First-principles data

When rocksalt CaO (space group Fm3̄m) (15 GPa) is calculated with PBE0, the calculated smallest direct gap is 6.798 eV. Measurements on CaO (NaCl structure, Fm-3m) at ambient pressure find a smallest direct gap of 6.88 eV (2 K, at X).
When NaAlSi (space group P4/nmm) is calculated with SevenNet-0 (machine-learned potential), the volume is 21.3 Å³/atom. Experimentally, it has a volume of 21.03 Å³/atom (diffraction).
When B2 TiFe is calculated with DFT-PBEsol, the volume is 12.4 Å³/atom. When it is measured, the volume is 13.18 Å³/atom (diffraction).
When cubic BaF2 (space group Fm-3m) (at 8 GPa) is calculated with PET-OMAD-S (machine-learned potential), the bulk modulus is 97 GPa. Experiment gives BaF2 (cubic, Fm-3m) at ambient pressure a bulk modulus of 57 GPa (293 K, polycrystal average from single-crystal data).